Q: What does r²SCAN give for rutile-type RhO2?
A: The DOS within ~0.2 eV of E_F is 0.619 states/eV per atom.

Q: What does LDA give for ZrScRu2 [P4/mmm, No. 123]?
A: The DOS within ~0.4 eV of E_F is 0.478 states/eV per atom and the excess enthalpy over a mechanical mixture of Pm-3m ZrRu and Pm-3m ScRu is -57.71 meV atom⁻¹.

Task: estimate the PBEsol result for NiAs-type PdTe (biaxially strained by +1.5% in the (0001) plane).
Answer: 300 K lattice-scattering resistivity in the basal plane 24.66 μΩ cm, phonon-induced electrical resistivity in the c direction at 300 K 17.52 μΩ cm, dimensionless electron–phonon coupling λ_el-ph 0.664 and electron mean free path λ (300 K) 5.332 nm
Experimentally, unstrained PdTe (NiAs-type hexagonal, P63/mmc) has a resistivity of 61.7 μΩ cm (single crystal, 300 K, four-probe resistivity). Experimentally, unstrained PdTe (P63/mmc) has an electron–phonon coupling constant of 0.7 (polycrystal, by McMillan's formula, McMillan formula from Tc and a Debye temperature of 200 K).

Q: What does r²SCAN give for PtS [P42/mmc, No. 131] (biaxially strained by -3% in the (001) plane)?
A: The cell volume per atom is 18.0 Å3/atom.
In the lab, unstrained PtS (P42/mmc) shows a volume of 18.36 Å³/atom (diffraction).